Computed values

[GW (G0W0 from r2SCAN)] Ag2GaBSe4 (space group I-4): computed band gap = 2.06 eV
[HSE06 hybrid DFT] CsTaSeF4 (space group Ama2): computed band gap = 2.44 eV
[HSE06 hybrid DFT] BaBiO2I (space group Cmcm): computed band gap = 4.00 eV
[DD-r2SCANH with spin-orbit coupling] NbNBr2 (space group P21/m): computed band gap = 2.94 eV
[DD-r2SCANH with spin-orbit coupling] La2BeO4 (space group Pnma): computed band gap = 6.32 eV
[HSE06 hybrid DFT] vacancy-ordered double perovskite Rb2PtBr6: computed band gap = 2.08 eV
[HSE06 hybrid DFT] MnCl3 (space group C2/c): computed band gap = 0.58 eV
[r2SCAN meta-GGA] CuMg2TaO5 (space group P31m): computed band gap = 2.49 eV
[an optimally tuned hybrid with spin-orbit coupling] K2Pd(OH)6 (space group R-3): computed band gap = 4.97 eV
[HSE06 hybrid DFT] Ca3AsBr3 (space group Pm-3m): computed band gap = 2.49 eV
[HSE06 hybrid DFT] Lu2SbHO2 (space group Fmm2): computed band gap = 0.00 eV
[HSE06 hybrid DFT] AlSCl (space group Pnma): computed band gap = 5.00 eV
[r2SCAN+rVV10] KCuS (space group P63/mmc): computed band gap = 0.88 eV
[DD-r2SCANH with spin-orbit coupling] YZnAsO (space group P4/nmm): computed band gap = 2.01 eV [experiment: band gap = 1.9 eV (optical)]
[HSE06 hybrid DFT] CsBrF4 (space group C2/m): computed band gap = 5.49 eV
[G0W0 with spin-orbit coupling] K2SnH6 (space group Fm-3m): computed band gap = 3.50 eV